Task: estimate the G₀W₀@r²SCAN result for cubic La2Te2O7 [Fd-3m].
Answer: calculated Eg^QP (G₀W₀) 2.65 eV

Q: What does G₀W₀@r²SCAN give for BiScSnO6 [P42nm]?
A: The calculated Eg^QP (G₀W₀) is 2.62 eV.

Q: What does G₀W₀@r²SCAN give for beta-Sr2SiO4 [P2_1/c]?
A: The calculated Eg^QP (G₀W₀) is 7.59 eV.

Task: estimate the G₀W₀@r²SCAN result for orthorhombic gallium aluminum oxide Ga3AlO6 [Pna2_1].
Answer: calculated Eg^QP (G₀W₀) 5.69 eV
In experiments on Al0.5Ga1.5O3 (alloy, monoclinic beta, C2/m), the band gap is 5.15 eV (film, XPS energy loss onset).

Task: estimate the G₀W₀@r²SCAN result for monoclinic La8O8NS2F [P2/m].
Answer: calculated Eg^QP (G₀W₀) 3.56 eV

Q: What does G₀W₀@r²SCAN give for triclinic MoSnO4F2 [P-1]?
A: The calculated Eg^QP (G₀W₀) is 4.85 eV.

Q: What does G₀W₀@r²SCAN give for NaPrTe2 [R-3m] (remark: 4f levels left out)?
A: The calculated Eg^QP (G₀W₀) is 2.37 eV.

Task: estimate the G₀W₀@r²SCAN result for triclinic zirconium tungsten oxide ZrW2O8 [P-1].
Answer: calculated Eg^QP (G₀W₀) 2.68 eV
Measurements on ZrW2O8 (P213) find a band gap of 4.0 eV.

Task: estimate the G₀W₀@r²SCAN result for ZnTe [F-43m].
Answer: calculated Eg^QP (G₀W₀) 2.65 eV
When it is measured, the band gap is 2.26 eV (bulk).

Q: What does G₀W₀@r²SCAN give for CsMgScSe2S [Cmcm]?
A: The calculated Eg^QP (G₀W₀) is 3.70 eV.

Task: estimate the G₀W₀@r²SCAN result for tetragonal BeGeSb2 [I-42d].
Answer: calculated Eg^QP (G₀W₀) 0.65 eV

Task: estimate the G₀W₀@r²SCAN result for monoclinic Li2Cs3GeAsP2 [C2/m].
Answer: calculated Eg^QP (G₀W₀) 2.11 eV

Task: estimate the G₀W₀@r²SCAN result for BiSc2SbO8 [P2/c].
Answer: calculated Eg^QP (G₀W₀) 3.46 eV

Task: estimate the G₀W₀@r²SCAN result for triclinic barium tin oxide BaSn2O5 [P-1].
Answer: calculated Eg^QP (G₀W₀) 4.88 eV

Q: What does G₀W₀@r²SCAN give for trigonal GaInSeS2 [P-3m1]?
A: The calculated Eg^QP (G₀W₀) is 2.20 eV.

Task: estimate the G₀W₀@r²SCAN result for monoclinic Sr3As2S6 [P2_1/c].
Answer: calculated Eg^QP (G₀W₀) 3.20 eV